| Formula | Symmetry | Case | Functional | Remark | Result | experiment |
|---|---|---|---|---|---|---|
| (001)-oriented pyrite CoS₂ surface | - | 8.1 Å thin film | GGA-PBEsol | - | net spin moment 0.0 μ_B/atom | - |
| Co3Ga2Al2 | R-3m | - | SevenNet-0 (machine-learned potential) | - | atomic volume 13 A^3/atom | - |
| La₇Ir₃ | P6₃mc | neutral H at an interstitial site, 40-atom simulation cell, La-rich chemical potentials | GGA-PBEsol | - | formation energy E_f -0.8 eV | - |
| Mg₂Au₉ | P1̄ | neutral Au monovacancy (site 1 of 5), simulation box of 33 atoms | r2SCAN+SOC | - | electronic density of states near the Fermi level (within about 0.4 eV) 0.268 states/eV per atom | - |
| CdI2-type HfS₂ | - | Te dopant on a Hf site, on 1 of 9 sublattice sites | r2SCAN+rVV10 | - | calculated max. energy gap near EF 1.537 eV; calculated E_LUMO − E_HOMO 1.537 eV | undoped HfS2 (1T, CdI2-type, P-3m1): band gap 1.99 eV (300 K, optical absorption) |
| (001)-oriented InSnSe₃ surface | P1̄ | 7.2 Å thin film | r²SCAN | doubtful: it includes the strain energy of another functional's geometry | surface formation energy 0.2 J m⁻² | - |
| pyrite-type PbO₂ | - | Ag dopant on a Pb site, on 1 of 8 sublattice sites | r2SCAN+rVV10 | - | substitution energy 4.4 eV | - |
| (112̄0)-oriented CsAcS₂ surface | R3m | 8.8 Å thin film | GGA-PBEsol | - | electron affinity 1.6 eV | - |
| PdNi₃Se₆ | R3 | neutral Ni monovacancy (site 3 of 3), simulation box of 30 atoms | PBEsol+DMFT | - | max. long-lived d moment (PM state) 0.152 μB; largest unscreened (instantaneous) d-shell local moment 1.097 μB | - |
| Au₂CuZn₄ | R3̄m | - | r²SCAN | - | electronic density of states near the Fermi level (within about 0.2 eV) 0.260 states/eV per atom | - |
| wurtzite BP | - | Br dopant on a P site, 4.17% Br doping | r²SCAN | doubtful | net spin magnetisation per cell 0.148 μB; largest atomic spin magnetic moment 0.018 μB | - |
| Y₂Se₃ | Fddd | - | HSE | - | E_f -2.2 eV/atom | - |
| La₃GaO | C2/m | - | r2SCAN+D3(BJ)-ATM | - | E_f -1.5 eV/atom | - |
| HfTa₅C₆ | P4/mmm | Si dopant on a C site (site 3 of 4), on 1 of 24 sublattice sites | GGA-PBEsol | - | electronic density of states near the Fermi level (within about 0.4 eV) 0.305 states/eV per atom | - |
| Li5NBr2 | Immm | (010) surface, 14.9 Å film | HISS | - | electron affinity 1.5 eV | - |
| V₂WFe | Fm3̄m | neutral antisite W on the Fe sublattice, simulation box of 32 atoms | r²SCAN | doubtful: the average over energy may be far from the value at the Fermi level itself, and can even change the other way | electronic density of states near the Fermi level (within about 0.4 eV) 0.567 states/eV per atom | - |